Computed values

compound & space group & system & functional & remark & result & lab value \\
\hline
orthorhombic CuFeRe$_2$ & Pmm2, orthorhombic & - & MACE-MPA-0 (machine-learned potential) & without LO-TO splitting & highest zone-center phonon 213 cm-1 & - \\
Pd3Ni3GeSi2 & Pm & - & PBEsol & - & volume 12.7 Å³/atom & - \\
AgInAsCl & P3m1 & +1% biaxial strain in the (0001) plane & r2SCAN & - & lowest optical phonon at the zone centre (negative if imaginary) 24.76 cm⁻¹ & - \\
orthorhombic CdSb & Pbca, orthorhombic & under biaxial strain of +1% in the (001) plane & PBE & - & volume 30.6 Å³/atom & unstrained CdSb (Pbca): volume = 28.46 Å³/atom (diffraction) \\
orthorhombic TiHfPbMgO$_6$ & Amm2, orthorhombic & P = 6 GPa & r2SCAN & - & volume 13.0 Å³/atom & - \\
trigonal PtAg$_2$F$_6$ & P$\bar{3}$m1, trigonal & - & r2SCAN & without LO-TO splitting & highest zone-center phonon 574 cm-1 & - \\
cubic PtSi & Pm$\bar{3}$m, cubic & - & PBEsol & - & density of states within about 0.2 eV of the Fermi level 0.327 states/eV per atom; mean Fermi velocity 9.716 10⁵ m/s; energy relative to the Pnma structure 445.1 meV/atom & - \\
Ti2S3Se & - & sheet, on the lattice of Hf2S3Se & PBE & - & ionization potential 6.10 eV & - \\
Ga5AsSb4 & P4/mmm & - & LDA & - & volume 21.0 Å³/atom & - \\
orthorhombic InSbSeTe$_2$ & Imm2, orthorhombic & under biaxial strain of +2.4% in the (001) plane & PBEsol & - & longest distance from In to its first shell of neighbours 3.179 Å; strain normal to the (001) plane -2.186 % & - \\
LuYAl2O6 & P4/mmm & - & PBEsol & - & electron effective mass 0.45 m_e & - \\
rhombohedral ordered HgS$_{0.8}$Se$_{0.2}$ & R3m, rhombohedral & - & MACE-MPA-0 (machine-learned potential) & without LO-TO splitting & highest zone-center phonon 257 cm-1 & - \\
tetragonal InScP$_2$ & P4/mmm, tetragonal & - & rVV10 & - & formation energy -0.64 eV/atom & - \\
trigonal In$_2$PI & P3m1, trigonal & - & PBEsol+D3(BJ) & - & density of states within about 0.4 eV of the Fermi level 0.203 states/eV per atom & - \\
Li2PdP2O7 & Imma & - & PBE & - & theoretical smallest direct gap 0.906 eV & - \\
orthorhombic Ga$_4$Na$_9$ & Cmcm, orthorhombic & - & r2SCAN & - & volume 25.8 Å³/atom & - \\